Computed values

## Ca₃PdIn₃Sn₂ in P-62m
SevenNet-l3i5 (machine-learned potential) results
volume: 26 Å³ per atom

## Mg₆RhAg₂ in P-3m1
PET-MAD-S 1.6 (machine-learned potential) results
volume: 18 Å³ per atom

## Mn₆Sn₂CN in C2/m
r2SCAN meta-GGA results
remark: doubtful
volume: 14 Å³ per atom

## lead(II) selenide in P6₃/mmc
PET-OMAD-S (machine-learned potential) results
volume: 29 Å³ per atom
experiment: PbSe (Fm-3m): volume 28.67 Å³/atom (298 K, diffraction)

## Fe₂Co₃Ni₂ in R3m
PET-OMat-S (machine-learned potential) results
volume: 11 Å³ per atom

## Pb₄SnSe₄Te in Cm
HSE06 hybrid DFT results
volume: 30 Å³ per atom

## Mn2FeGa in Fm-3m
MACE-MPA-0 (machine-learned potential) results
volume: 13 Å³ per atom

## TaNb₂Si₆ in C222
PET-OMAD-S (machine-learned potential) results
volume: 14 Å³ per atom

## Sr₃GeO in Imma
r2SCAN meta-GGA results
volume: 26 Å³ per atom
experiment: Sr3GeO (Pnma): volume 25.73 Å³/atom (diffraction)

## CrIr3 in Pmmn
r2SCAN meta-GGA results
volume: 13 Å³ per atom

## TaSi₂C₃ in I-4m2
PET-OMAD-S (machine-learned potential) results
volume: 12 Å³ per atom

## Ti₂S₃Se in Pm
rev-vdW-DF2 results
volume: 19 Å³ per atom